Computed values

At the r2SCAN level, PtNi7Ge4 in P-3m1 shows a formation energy of -0.24 eV atom⁻¹.
At the HSE06 level, Sr2SH2 in I4/mmm, tetragonal shows a formation energy of -1.20 eV atom⁻¹.
At the r2SCAN level, pearl ash (K2CO3) in P2_1/m, monoclinic shows a formation energy of -1.87 eV atom⁻¹. When K2CO3 (monoclinic, P21/c) is measured, the formation enthalpy is -273.93 kcal/mol.
At the HSE06 level, Zr6ZnBi2 in P-62m, hexagonal shows a formation energy of -0.44 eV atom⁻¹.
At the HSE06 level, ScBi2Se4 in R-3m, rhombohedral (remark: doubtful: it includes the strain energy of another functional's geometry) shows a formation energy of -0.76 eV atom⁻¹.
At the SCAN level, VAu in P4/mmm, tetragonal (remark: doubtful: it includes the strain energy of another functional's geometry) shows a formation energy of -0.24 eV atom⁻¹.
According to PET-OMat-S (machine-learned potential), TiWCoAl6 in P2, monoclinic has a formation energy of -0.18 eV atom⁻¹.
According to OFR2, D022 VPt3 in I4/mmm, tetragonal has a formation energy of -0.48 eV atom⁻¹. When VPt3 (I4/mmm) is measured, the formation enthalpy is -110 kJ/mol (direct synthesis calorimetry at 1473 K).